strained cells' stresses (r²SCAN+U) run on W3TeO12 (P1) finished: longitudinal modulus used as AMSET input = 170 GPa
r²SCAN run on Co7Pt3 (C2/m) finished: average volume per atom = 12 Å³ per atom
RPBE run on B2 CsAu, compare: structure finished: RPBE equilibrium volume = 49.19 Å³ per atom, RPBE enthalpy of formation ΔHf at 0 K = -0.406 eV atom⁻¹ [measured: volume 38.71 Å³/atom (diffraction)]
r²SCAN run on Mn2Ga3 (P4/m, No. 83) finished: average volume per atom = 14 Å³ per atom
r²SCAN+rVV10 run on ZrIr3Si2 (C2/m, No. 12) finished: spectral width of the hyperbolic region = 0.00 eV, C* (CIE L*C*h) = 1, L* value = 75, red–green coordinate a* = -1, b* component in CIE L*a*b* color space = 1, minimum plasma frequency over polarization directions = 1.71 eV
HSE run on K3SnTe3 (P2_1/c, No. 14) finished: computed energy gap = 2.0 eV
r²SCAN run on MoAlSi (0001) surface (P3_212, No. 153) finished: vacuum work function = 4.1 eV
HSE run on MgBeSi2Sb4 (I-4, No. 82) finished: magnetic moment per atom = 0.0 Bohr magnetons per atom
HSE run on Bi4Te5S (Cm) finished: computed lowest direct bandgap = 0.91 eV
r²SCAN+rVV10 run on SrAuIn (Pnma, No. 62) finished: B0 = 59 GPa
HSE run on Sr6ZrO8 (Fm-3m) finished: computed energy gap = 5.3 eV
BSE on r²SCAN run on orthorhombic Y2TiO5 (Pnma, No. 62) finished: linear dichroism at the O 1s absorption edge = 3.02 Mb, energy of the first O K-edge peak below the conduction band minimum (BSE) = 1.9 eV